DFT (PBE) gives FeP (iron monophosphide) (space group Pnma, orthorhombic) (on the lattice of FeAs) an electronic DOS in a window of about ±0.4 eV centered on the Fermi energy of 0.523 states/eV per atom and a maximum atom-resolved spin moment of 1.031 Bohr magnetons. In experiments on unstrained FeP (MnP-type orthorhombic, helimagnetic, Pnma), the ordered moment is 0.37 μB (for Fe, neutron diffraction).